[HSE06 hybrid DFT] PbNd6Ge2S14 (space group P3) (remark: 4f levels left out): calculated band gap = 1.89 eV
[HSE06 hybrid DFT] EuP5O14 (space group P21/c, #14): calculated band gap = 3.44 eV
[HSE06 hybrid DFT] MgZnSnO4 (space group P4122, #91): calculated band gap = 4.00 eV
[r2SCAN meta-GGA] BaInO3 (space group Pm-3m, #221): calculated band gap = 0.00 eV
[HSE06+D3] InTe (space group C2/m): calculated band gap = 1.26 eV; vs experiment: InTe (tetragonal TlSe-type, I4/mcm): band gap = 0.4 eV (77 K, scanning tunnelling spectroscopy)
[r2SCAN meta-GGA] AcAl2 (space group I41/amd, #141): calculated band gap = 0.00 eV
[HSEsol] Be2In3Al2Si2N9 (space group Pna21): calculated band gap = 3.89 eV
[rev-vdW-DF2] RhHg2 (space group P4/mmm, #123): calculated band gap = 0.00 eV
[HSE06 hybrid DFT] Cs2SrBr4 (space group Cmce, #64): calculated band gap = 5.46 eV
[HSE06 hybrid DFT] Sr24Si7O36(SeO4) (space group P2): calculated band gap = 3.89 eV
[HSE06 hybrid DFT] NaSr4GdYAl(BO3)6 (space group P1, #1): calculated band gap = 6.63 eV
[HSE06 hybrid DFT] AgVMoTeO8 (space group C2): calculated band gap = 3.27 eV
[HSE06 hybrid DFT] CsCa2Cl5 (space group Cmmm): calculated band gap = 6.36 eV
[PBE0] Y7AlGeSi7O28 (space group P1, #1): calculated band gap = 7.07 eV
[r2SCAN meta-GGA] CuNbS3 (space group Pnma, #62): calculated band gap = 0.51 eV
[r2SCAN+rVV10] Pt8Te (space group P-3m1, #164): calculated band gap = 0.00 eV
[HSE06 hybrid DFT] Bi(OH)2F (space group Pmmn, #59): calculated band gap = 3.11 eV
[DD-r2SCANH] RbSm2CuS4 (space group Cmcm, #63) (remark: 4f levels left out): calculated band gap = 2.14 eV
[HSE06 hybrid DFT] In2S3 (space group I41/amd, #141): calculated band gap = 1.95 eV; vs experiment: band gap = 1.96 eV
[HSE06 hybrid DFT] Rb7Pb4O12 (space group P-1): calculated band gap = 1.15 eV
[HSE06 hybrid DFT] KNaBiS2 (space group Pc, #7): calculated band gap = 2.24 eV
[r2SCAN+rVV10] RaLaYSnOS (space group P4/nmm): calculated band gap = 0.00 eV
[HSE06 hybrid DFT] Li8PbHg4Sn3Te16 (space group P-4m2, #115): calculated band gap = 0.77 eV
[HSE06 hybrid DFT] BaIn2Se4 (space group Pnma): calculated band gap = 1.22 eV; vs experiment: BaIn2Se4 (Fddd): band gap = 2.62 eV (single crystal, 11 K, optical energy gap)